DFT results

* WAs (space group I4₁md): DFT (PBEsol) compression modulus 222 GPa
* ZrHfN₂ (space group P6̄m2), P6̄m2-ordered, unlike-pair fraction 50%: r2SCAN meta-GGA calculated band-gap energy 0.00 eV
* CaSe₃ (space group Pmm2): PBE+D3(BJ) E_f -0.90 eV atom⁻¹
* Ba2SnZrO6 (space group P4/mmm): HSE06 hybrid DFT calculated band-gap energy 3.84 eV [expt.: BaZr0.5Sn0.5O3 (alloy, Pm-3m): band gap = 4.2 eV (UV-vis diffuse reflectance at room temperature)]
* hexagonal La₂O₃ (space group P3̄m1): PET-OMAD-S (machine-learned potential) (remark: doubtful: it relaxed to a cell whose proportions differ from the given one's by over 8%) V/N 15.8 Å³/atom [expt.: La2O3 (Ia-3): volume = 18.62 Å³/atom (diffraction)]
* Na3NbO8 (space group I-42m), -1% biaxial strain in the (001) plane: PW91 harmonic average of the effective mass of holes over crystal directions 5.896 m0
* Cu₃Ir (space group Pmm2), same cell size and shape as IrCo₃: BLYP near-Fermi-level density of states (DOS, window half-width ≈ 0.2 eV) 0.732 states/eV per atom, ⟨vF⟩ 3.708 10⁵ m/s
* Mo4SSe7 (space group Pm): r2SCAN+D3(BJ) calculated lowest direct bandgap 1.307 eV
* GaZn₂AgO₄ (space group P2/m), uniaxial strain ε = +2.4% along [001]: HSE06@PBE calculated lowest direct bandgap 2.430 eV
* BiRuO3 (space group R3c), +1.5% uniaxial strain along [0001], other dimensions held: DFT (PBEsol) near-Fermi-level density of states (DOS, window half-width ≈ 0.2 eV) 0.721 states/eV per atom
* In₉Ni₂K (space group P6/mmm), +1% biaxial strain parallel to (112̄0): DFT (PBEsol) near-Fermi-level density of states (DOS, window half-width ≈ 0.4 eV) 0.345 states/eV per atom, E_strain 1.213 meV per atom, half-trace of the in-plane stress tensor (compression negative) 0.864 GPa
* Ge2SSe (space group Pmn21): DFT-LDA (remark: without LO-TO splitting) highest Γ-point phonon frequency 292 cm-1
* V₂Ti₄MoN₇ (space group R3m), same cell size and shape as ZrTi₄V₂N₇: r2SCAN meta-GGA near-Fermi-level density of states (DOS, window half-width ≈ 0.4 eV) 0.549 states/eV per atom
* rutile MnF2 (space group P42/mnm): r2SCAN meta-GGA calculated band-gap energy 3.01 eV [expt.: band gap = 9.0 eV (rutile)]
* GaIn₃Se₃S (space group P3m1), pressure: 4 GPa: PBE+D3(BJ) (remark: without LO-TO splitting) highest Γ-point phonon frequency 294 cm-1
* WNbS₄ (space group Cm): PBE+D3(BJ) V/N 17.8 Å³/atom
* Au₃AgO₂ (space group R3̄m), under biaxial strain of +1.5% in the (0001) plane, other dimensions fixed: HSE06@PBE calculated lowest direct bandgap 1.967 eV
* SnGe₂N₄ (space group P2₁/m), -0.5% biaxial strain parallel to (100): PBE0@PBE calculated lowest direct bandgap 3.281 eV
* NbLiO₃ (space group R3c), pressure: 12 GPa: r2SCAN meta-GGA (remark: doubtful: it includes the strain energy of another functional's geometry) enthalpy difference with respect to the R3̄c structure -47.87 meV per atom
* InScYN₃ (space group P3m1): r2SCAN meta-GGA direction-averaged optical dielectric constant 8.275
* Ga5Al5C6As2 (space group P3m1): DFT (PBEsol) ρ 4.679 g/cm^3, average nearest-neighbor distance ⟨dNN⟩ 2.066 Å, unit-cell parameter a 3.463 Å, unit-cell parameter c 24.11 Å, average distance from the As site to its 4 nearest neighbors 2.363 Å
* hcp W: DFT (PBE) near-Fermi-level density of states (DOS, window half-width ≈ 0.2 eV) 1.013 states/eV per atom
* Ti₂SiGe (space group Pmmm), -3% biaxial strain parallel to (001): PET-MAD-S 1.6 (machine-learned potential) V/N 14.7 Å³/atom
* Fe3MnPtNi (space group P4mm), -2.25% biaxial strain in the (001) plane, other dimensions held: r2SCAN meta-GGA near-Fermi-level density of states (DOS, window half-width ≈ 0.2 eV) 0.410 states/eV per atom, spin polarization near EF 13.63 %, largest on-site spin moment 3.018 μ_B